Task: estimate the GGA-PBE result for titania (space group P6$_2$22) (remark: doubtful).
Answer: heat of formation -3.02 eV per atom
In experiments on TiO2 (phase not stated), the formation enthalpy is -944.7 kJ/mol (298 K).

Q: What does CHGNet 0.3.0 (machine-learned potential) give for fluorite-type cobalt disilicide (space group Fm-3m) (+1.2% strain applied along the [111] axis) (remark: without LO-TO splitting)?
A: The highest phonon wavenumber at q = 0 (without LO–TO splitting) is 206 1/cm.

Q: What does DFT-LDA give for cobalt(II) orthosilicate (space group Fd-3m)?
A: The magnetic moment per atom is 0.86 μB per atom.

Q: What does GGA-PBEsol give for β-quartz silicon dioxide (-3.6% strain applied along the [1-100] axis)?
A: The theoretical direct band gap is 5.619 eV.
In experiments on unstrained SiO2 (P42/mnm), the optical gap is 8.75 eV (single crystal, 290 K, optical absorption threshold).